Pb2HgSeTe2 (space group No. 164) was studied in DFT (PBE), where its theoretical band-gap energy equals 0.00 eV. Within RPBE, Sn2HfTiO6 (space group I4mm) (at 12 GPa) is found to have a theoretical band-gap energy of 1.49 eV. Within hybrid DFT (HSE06), HfTiV2O8 (space group No. 8) is found to have a theoretical band-gap energy of 2.77 eV. ordered AlAs0.5Sb0.5 (space group No. 156) (+2% [1-100] uniaxial strain) was studied in GW (G₀W₀@PBE), where its theoretical band-gap energy equals 1.09 eV. Within DFT (r2SCAN), rutile TiO2 (space group P42/mnm) (at 5 GPa) is found to have a theoretical band-gap energy of 2.34 eV. In experiments on TiO2 (rutile, P42/mnm) at ambient pressure, the band gap is 3.0 eV (bulk). La2LuAl3S9 (space group No. 65) (P = 6 GPa) was studied in DFT (r2SCAN) (remark: doubtful: the gap is so narrow that the bands may be crossed or inverted), where its theoretical band-gap energy equals 0.10 eV. Cr3SnN (space group No. 166) (biaxially strained by -1% in the (11-20) plane) was studied in MS2, where its theoretical band-gap energy equals 0.00 eV. HgPNI2 (space group No. 38) (P = 4 GPa) was studied in HSE06@PBE, where its theoretical band-gap energy equals 1.41 eV. W2PdNi (space group No. 47) was studied in DFT (r2SCAN), where its theoretical band-gap energy equals 0.00 eV. 2H-tin disulfide (space group No. 164) (biaxially strained by -0.8% in the (0001) plane) was studied in HSE06@PBE, where its theoretical band-gap energy equals 2.13 eV. In experiments on unstrained SnS2 (hexagonal, P-3m1), the band gap is 2.3 eV. Within DFT (PBE), ScPb2BiO6 (space group No. 225) is found to have a theoretical band-gap energy of 1.78 eV. Within PW91, magnesium gallate (space group No. 160) is found to have a theoretical band-gap energy of 2.35 eV. RbCd2AsSe (space group I-4m2) was studied in DFT (r2SCAN), where its theoretical band-gap energy equals 0.00 eV. Within mBJ+SOC, Mg4SnSiO8 (space group No. 10) is found to have a theoretical band-gap energy of 5.13 eV. Within DFT (PBEsol), α-LiFeO2-type lithium indium oxide (biaxially strained by +3.6% in the (001) plane) is found to have a theoretical band-gap energy of 1.91 eV. In the lab, LiInO2 (I41/amd) shows an optical gap of 4.0 eV (from a Tauc plot, at an unstated temperature, by diffuse reflectance, on a powder). Within DFT (PBEsol), ScGeSbTe4 (space group No. 67) (biaxially strained by +0.8% in the (001) plane) is found to have a theoretical band-gap energy of 0.00 eV. β-tridymite SiO2 (space group P63/mmc) (-1% biaxial strain in the (11-20) plane) was studied in PBE+D4, where its theoretical band-gap energy equals 5.32 eV. As measured, unstrained SiO2 (phase not stated) has a band gap of 9.0 eV (indirect). nickel selenide (space group No. 216) was studied in AM05, where its theoretical band-gap energy equals 0.00 eV. HfZr2Se6 (space group P-3m1) was studied in SCAN, where its theoretical band-gap energy equals 0.00 eV. Within GFN1-xTB (tight binding), 2H-tungsten diselenide (biaxially strained by -1% in the (0001) plane) is found to have a theoretical band-gap energy of 1.34 eV. Measurements on unstrained WSe2 (2H, P63/mmc) find a band gap of 1.2 eV (bulk, indirect). TiOSe (space group No. 216) (keeping the ZrOSe lattice) was studied in DFT (PBE) (remark: doubtful: the gap is so narrow that the bands may be crossed or inverted), where its theoretical band-gap energy equals 0.07 eV. MgZnF4 (space group I41/amd) was studied in HSE06@PBE, where its theoretical band-gap energy equals 6.58 eV. Within GW (G₀W₀@PBE), SrMgSe2 (space group No. 166) is found to have a theoretical band-gap energy of 3.45 eV. LaSO (space group No. 64) (biaxially strained by -2.25% in the (001) plane) was studied in vdW-DF2, where its theoretical band-gap energy equals 1.79 eV. Experiment gives LaSO (Cmce) an optical gap of 2.56 eV (the onset of absorption within the sulphur pairs, at an unstated temperature, by diffuse reflectance, on a powder).